1. In3GaP4 (space group P-43m): DFT (PBEsol) V/N 24.0 Å³/atom
2. WMoN2 (space group P3m1): vdW-DF-cx V/N 11.6 Å³/atom
3. copper zinc oxide (Cu2ZnO3) (space group #164): r2SCAN meta-GGA V/N 9.4 Å³/atom
4. rock-salt ScS: PET-OMAD-S (machine-learned potential) V/N 17.0 Å³/atom [expt.: volume 17.23 Å³/atom (diffraction)]
5. D022 VAl3 (space group #139): PW91 V/N 14.8 Å³/atom
6. beryllium zinc sulfide (BeZn2S3) (space group #156): DFT-LDA V/N 16.9 Å³/atom
7. HfZr3Ni4Sn4 (space group P-43m): PET-OMAD-S (machine-learned potential) V/N 18.6 Å³/atom
8. gallium aluminum nitride (GaAlN2) (space group #156): PBE+D3 V/N 11.3 Å³/atom
9. W, -3% biaxial strain in the (001) plane: DFT (PBE) V/N 15.5 Å³/atom [expt.: unstrained W (Im-3m): volume 15.85 Å³/atom (diffraction)]
10. magnesium zinc oxide (MgZnO2) (space group #156), -1.5% biaxial strain in the (0001) plane: DFT-LDA V/N 11.5 Å³/atom
11. Ti-Cu-Al compound TiCuAl2 (space group #156): DFT (PBEsol) V/N 14.9 Å³/atom
12. 2H-SiC (space group P63mc): PBE+D3(BJ) V/N 10.3 Å³/atom [expt.: volume 10.34 Å³/atom (diffraction)]
13. yttrium titanium nitride (YTiN2) (space group #123): PET-OMAD-S (machine-learned potential) V/N 11.8 Å³/atom
14. B1 NaF: DFT (PBE) V/N 12.9 Å³/atom [expt.: volume 12.49 Å³/atom (341 K, diffraction)]
15. AuAg2In (space group P-3m1): DFT (PBEsol) V/N 18.2 Å³/atom
16. calcite (CaCO3), +1.6% biaxial strain in the (0001) plane: PW91 V/N 12.7 Å³/atom [expt.: unstrained CaCO3 (R-3c): volume 12.25 Å³/atom (diffraction)]